Computed values

At the GFN1-xTB (tight binding) level, TaMo3S5Se3 (Pm) shows a bulk elastic modulus of 54 GPa. At the SevenNet-0 (machine-learned potential) level, Au2CuSn3 (P-3m1) shows a bulk elastic modulus of 73 GPa. According to DFT-PBEsol, Ru2GeSi (P21) has a bulk elastic modulus of 212 GPa. At the PET-OMat-S (machine-learned potential) level, TaNbMo2O8 (P-1) shows a bulk elastic modulus of 219 GPa. At the PET-OMat-S (machine-learned potential) level, FeCo2Pd2 (C2/m) shows a bulk elastic modulus of 164 GPa. According to PBEsol+D3, cubic GaP has a bulk elastic modulus of 90 GPa. Measurements on GaP (F-43m) find a bulk modulus of 88.7 GPa. According to PET-OMat-S (machine-learned potential), NiPdGeSi (Pm) has a bulk elastic modulus of 136 GPa. At the DFT-PBE level, In3Al2As2Sb3 (Imm2) shows a bulk elastic modulus of 46 GPa. According to DFT-PBEsol, Zn5S4Se (Cm) has a bulk elastic modulus of 76 GPa. At the DFT-PBEsol level, K2Sn2CTe (P3m1) shows a bulk elastic modulus of 32 GPa. At the MACE-MPA-0 (machine-learned potential) level, Al7BSb4As4 (Pm) shows a bulk elastic modulus of 61 GPa. At the PET-OMat-S (machine-learned potential) level, HfMoN2 (P-6) shows a bulk elastic modulus of 274 GPa.